DFT results

vdW-DF-cx predicts that a Cl substitutional on O (Cl(O)) (site 1 of 6) in 9M-barium iridium trioxide (1 out of 18) (remark: doubtful: it includes the strain energy of another functional's geometry) has an energy of substitution of 1.7 eV. r2SCAN+rVV10 gives triclinic Si₄SeS (space group #2) a formation energy from the elements of -0.3 eV per atom. MACE-MPA-0+D3(BJ) (machine-learned potential) gives a neutral missing O atom (v(O)) (next to 1 Al) in rhombohedral AlY₃O₆ (space group #148) (40-atom simulation cell, with respect to the elemental phases) a defect formation enthalpy ΔHf of 6.3 eV. optB88-vdW predicts that Si substituting for As (6-fold site) in As2SSe2 (space group C2/m) (1 in 12) (remark: doubtful: it includes the strain energy of another functional's geometry) has an energy of substitution of -0.3 eV. SG4 gives an orthorhombic InSc₂Mg(110) slab (space group #47) (film thickness 10.3 Å) a workfunction of 3.8 eV. LDA predicts that a Re substitutional on Mo (Re(Mo)) in D019 Co₃Mo (25% Re-doped) has an electronic density of states near the Fermi level (within about 0.4 eV) of 1.004 states/eV per atom, a net μ_spin per cell of 0.000 μ_B and a maximum site-projected spin moment of 0.000 μ_B. r2SCAN+D3(BJ) gives a Ge substitutional on Si (Ge(Si)) (8-fold site) in rhombohedral Rh₃ScSi₇ (space group #167) (1 out of 28) an electronic density of states near the Fermi level (within about 0.4 eV) of 0.194 states/eV per atom. HSE06 predicts that a monoclinic TiZrThO₆(010) slab (space group #8) (film thickness 5.8 Å) has an average nearest-neighbor distance ⟨dNN⟩ of 1.941 Å, a film thickness (nucleus to nucleus) of 5.018 Å and a shortest nearest-neighbor distance of 1.669 Å. PBEsol gives a neutral N vacancy (site 1 of 4) in Ga3B5N4As4 (space group Cm) (32-atom cell, from the pure elements) (remark: doubtful) a defect formation enthalpy ΔHf of 2.1 eV. r2SCAN predicts that rhombohedral Fe₆ScGe₄ (space group #166) (remark: not the ground state) has a cell parameter a of 5.089 Å, a unit cell dimension c of 20.17 Å, a crystallographic density Dx of 7.382 g/cm3, an average nearest-neighbor distance ⟨dNN⟩ of 2.513 Å and a shortest nearest-neighbor distance of 2.488 Å. In experiments on Fe6ScGe4 (R-3m), a = 5.079, c = 20.009 Å (X-ray diffraction). r2SCAN gives a Rb substitutional on Cs (Rb(Cs)) in triclinic Cd₂CaCs₂Te₄ (space group #2) (1 out of 8) an energy of substitution of 0.2 eV. PBEsol gives a Na substitutional on Sn (Na(Sn)) in cubic barium metastannate (1 out of 8) a cell parameter a of 4.156 Å, a mean dopant–neighbour distance over the 6 closest atoms of 2.194 Å and a change in average atomic volume of 2.497 %. r2SCAN predicts that a Se substitutional on N (Se(N)) (next to 1 N) in monoclinic WBaN₃ (space group #12) (1 out of 18) has an average nearest-neighbor distance at the doped site of 1.916 Å and a change in average atomic volume of 2.585 %. optB86b-vdW gives LaRuGeSi2 (space group I4mm) an electronic density of states near the Fermi level (within about 0.4 eV) of 0.381 states/eV per atom. PBEsol gives Ge substituting for Ga (site 2 of 2) in In2Ga3Sb5 (space group F222) (1 in 9) an energy of substitution of 0.9 eV. HSE03 predicts that a Ru substitutional on Zr (Ru(Zr)) in t-zirconium(IV) oxide (1 out of 16) has a computed widest DOS gap near the Fermi level EF of 2.125 eV, a computed energy gap between occupied and unoccupied states of 2.125 eV, a net μ_spin per cell of 2 μ_B and a maximum site-projected spin moment of 1.289 μ_B. Experimentally, undoped ZrO2 (tetragonal, P42/nmc) has a band gap of 5.8 eV. TM gives a sheet of monoclinic Sn₃TaS₂Se₆ (space group #10) (2 ML) (remark: doubtful) a workfunction of 5.3 eV. EV93 gives a monoclinic Mo₄W₂TaTi₂(001) slab (space group #12) (film thickness 13.4 Å) an electronic density of states near the Fermi level (within about 0.2 eV) of 0.904 states/eV per atom. HSE06 predicts that monoclinic Ni₅S₇O (space group #8) (remark: doubtful: it includes the strain energy of another functional's geometry) has a formation energy from the elements of -0.3 eV per atom. HSE06 gives a neutral missing Y atom (v(Y)) in triclinic ZrYSe₃ (space group #2) (30-atom supercell) an electronic density of states near the Fermi level (within about 0.4 eV) of 0.249 states/eV per atom. PBEsol gives Pb2CdSe2Te (space group Immm) an electronic density of states near the Fermi level (within about 0.4 eV) of 0.135 states/eV per atom. r2SCAN+SOC predicts that neutral interstitial C (Cᵢ) in cubic W₄SrO₁₂ (space group #229) (34-atom supercell) (remark: doubtful: the cell's symmetry or starting geometry may have kept it from a lower structure) has an electronic density of states near the Fermi level (within about 0.4 eV) of 0.356 states/eV per atom. PBEsol gives a tetragonal Mg₂SeTe(110) slab (space group #123) (film thickness 11.4 Å) an EA of 4.1 eV. r2SCAN predicts that rhombohedral Ni₂Fe₂Mn (space group #166) has a cell parameter a of 4.116 Å, a unit cell dimension c of 12.22 Å, a crystallographic density Dx of 7.892 g/cm3, an average nearest-neighbor distance ⟨dNN⟩ of 2.394 Å and a shortest nearest-neighbor distance of 2.319 Å. PBEsol gives the (001) surface of Co2PtNi2 (space group C2/m) (12.1 Å film) a net magnetic moment μ of 1.1 μB/atom. r2SCAN predicts that a Li substitutional on Zn (Li(Zn)) in trigonal Zn₂Cu₂Sr₃Sb₄ (space group #164) (1 out of 6) has a cell parameter a of 4.503 Å, a unit cell dimension c of 16.67 Å, a mean dopant–neighbour distance over the 4 closest atoms of 2.760 Å and a change in average atomic volume of 0.032 %. r2SCAN gives a Ti substitutional on Ir (Ti(Ir)) in cubic Ir₃Nb (space group #221) (1 out of 24) an electronic density of states near the Fermi level (within about 0.4 eV) of 0.433 states/eV per atom. PET-OMat-S (machine-learned potential) predicts that a tetragonal Al₂MnTi(110) slab (space group #123) (film thickness 3.9 Å) has a surface energy per unit area of 1.6 J m⁻². r2SCAN gives the (001) surface of TiNb2 (space group Cmcm) (11.9 Å film) a workfunction of 4.5 eV. PBEsol predicts that AuCuSi2 (space group P2/m) has a cell parameter a of 3.873 Å, a length of lattice vector b of 4.100 Å and a unit cell dimension c of 4.368 Å. HSE06 predicts that Ni substituting for Cu in Mg3Y3Cu2Zn (space group P31m) (1 in 6) has an electronic density of states near the Fermi level (within about 0.4 eV) of 0.592 states/eV per atom. MACE-MPA-0 (machine-learned potential) gives monoclinic ZnMg₃Ca (space group #11) (remark: without LO-TO splitting) a highest Γ-point phonon frequency of 234 cm⁻¹.